Computed values

[a photovoltaic cell's simulation (drift-diffusion, with HSE06's gap and AMSET on r2SCAN's bands)] Ba2BiTaO6 [C2/m]: PCE under solar illumination = 2.81 %, fill factor under solar illumination = 87 %, Isc per watt of incident sunlight = 15 mA/W, Voc (solar illumination) = 2.13 V
[DFT-r2SCAN] SrCu2GeS4 [I-42m]: average volume per atom = 20 Å³ per atom [experiment: SrCu2GeS4 (P32): volume 20.81 Å³/atom (diffraction)]
[DFT-r2SCAN] wurtzite MnO [P63mc]: compression modulus = 118 GPa [experiment: MnO (rock salt, Fm-3m): bulk modulus 149.22 GPa (280 K, isothermal, pulse ultrasonics)]
[DFT-r2SCAN] Nb3O [R-3c], (11-23)-oriented surface: surface energy per unit area = 1.8 J m-2
[r2SCAN+U] Cu2FeO2(BO3) [P21/c]: calculated energy band gap = 1.2 eV
[DFT-r2SCAN] ScGa3N4 [Cm], (31-3)-oriented surface: surface energy per unit area = 1.6 J m-2
[DFT-r2SCAN] WRh8 [I4/mmm]: calculated energy band gap = 0.0 eV
[AFQMC on cohesion (against r2SCAN)] CdAs2O6 [P-31m]: AFQMC correction to the cohesive energy = 0.05 eV atom⁻¹
[DFT-HSE06] RbAlF4 [P4/mbm]: calculated direct band gap = 9.66 eV
[DFT-r2SCAN] La2MoO6 [P212121]: average volume per atom = 15 Å³ per atom [experiment: La2MoO6 (I-42m): volume 14.85 Å³/atom (diffraction)]
[DFT-r2SCAN] ErCoB [Pnma]: volumetric mass density = 9.29 g/cm^3, ΔE vs. competing phases = 100 meV/atom, Fermi-level density of states = 0.59 per eV per atom
[DFT-r2SCAN] Ca2Ce2H9 [I4/mmm] (remark: the magnetic order is undecided): magnetization M = 0.0 Bohr magnetons per atom